Computed values

Task: estimate the PBEsol+DMFT result for cubic LiTiIrSi in F-43m.
Answer: long-time d-shell moment in the paramagnet (maximum over sites) 0.039 Bohr magnetons and largest instantaneous d-shell magnetic moment 1.589 Bohr magnetons

Task: estimate the DFT-PBEsol result for tetragonal In₂SnTe in I-42d.
Answer: softest optical mode frequency at q = 0 (negative if unstable) 31.81 cm-1

Q: What does DFT (r2SCAN) give for FrRb2Ag3P2 in R-3m?
A: The softest optical mode frequency at q = 0 (negative if unstable) is 42.95 cm-1.

Q: What does DFT-PBEsol give for hexagonal AgCu₆Si in P-6m2?
A: The mean atomic volume is 12.1 A^3/atom.

Q: What does DFT-PBEsol give for orthorhombic InGa₄As₂Sb₃ in Imm2?
A: The softest optical mode frequency at q = 0 (negative if unstable) is 39.65 cm-1.

Task: estimate the rMS-RPBEl result for TaZr2Si3C6 in P3m1 (remark: doubtful: the average over energy may be far from the value at the Fermi level itself, and can even change the other way).
Answer: near-Fermi-level density of states (DOS, window half-width ≈ 0.4 eV) 0.234 states/eV per atom

Task: estimate the PET-OMat-S (machine-learned potential) result for Zr2AuCu in Pmm2.
Answer: bulk modulus B 120 GPa

Task: estimate the MS2 result for TaRuCo in P63/mmc (-3% uniaxial strain along [0001]).
Answer: near-Fermi-level density of states (DOS, window half-width ≈ 0.2 eV) 0.588 states/eV per atom

Task: estimate the PET-OMAD-S (machine-learned potential) result for cubic WSe₃ in Pm-3m.
Answer: frequency of the highest optical mode at Γ in the computed cell 324.6 cm-1

Task: estimate the PET-OMat-S (machine-learned potential) result for ScIn2AlN4 in R-3m (remark: without LO-TO splitting).
Answer: ω_max(Γ) 621 cm-1

Task: estimate the DFT-PBEsol result for SrAg5 in P6/mmm (-3% biaxial strain in the (11-20) plane).
Answer: near-Fermi-level density of states (DOS, window half-width ≈ 0.2 eV) 0.392 states/eV per atom, strain energy per atom 13.30 meV per atom and mean in-plane normal stress in the tension-positive convention -3.645 GPa

Q: What does DFT (r2SCAN) give for monoclinic In₂Ga₂S₅Se in C2 (-4.5% uniaxial strain along [100])?
A: The strain energy per atom is 12.73 meV per atom and the longitudinal stress in uniaxial tension (+) or compression (−) is -4.547 GPa.

Q: What does DFT (LDA) give for trigonal Ca₂MgSe₃ in P-3m1?
A: The mean atomic volume is 22.9 A^3/atom.

Task: estimate the r2SCAN+D3(BJ)-ATM result for monoclinic Mg₂Zn₂CdO₅ in Cm (remark: doubtful: it includes the strain energy of another functional's geometry).
Answer: enthalpy of formation -2.03 eV per atom

Task: estimate the DFT-PBEsol result for tetragonal Li₄PoTe in P4/mmm.
Answer: frequency of the highest optical mode at Γ in the computed cell 388.4 cm-1 and mixing energy relative to Li₂Po and Li₂Te in the Fm-3m structure 2.120 meV per atom

Q: What does M11 give for orthorhombic GaAl₂N₃ in Imm2?
A: The theoretical energy band gap is 9.66 eV.
Experimentally, GaAl2N3 (alloy, P63mc) has a band gap of 4.87 eV (film, optical transmittance and reflectance).